Formula & Symmetry & Theory & Result & expt. \\
\hline
hcp Er & - & revPBE+D3 & lattice constant a 3.534 Å; lattice constant c 5.485 Å & a = 3.559, c = 5.592 Å \\
Mg₃Al₂Si₃O₁₂ garnet & - & DFT-r2SCAN & cohesive energy 6.13 eV per atom & - \\
cubic CdS & F4̄3m & DFT-r2SCAN & volume 25.3 Å³/atom & volume = 24.81 Å³/atom (diffraction) \\
YCo₃B₂ & P6/mmm & r2SCAN+D4 & energy of formation -0.43 eV/atom & - \\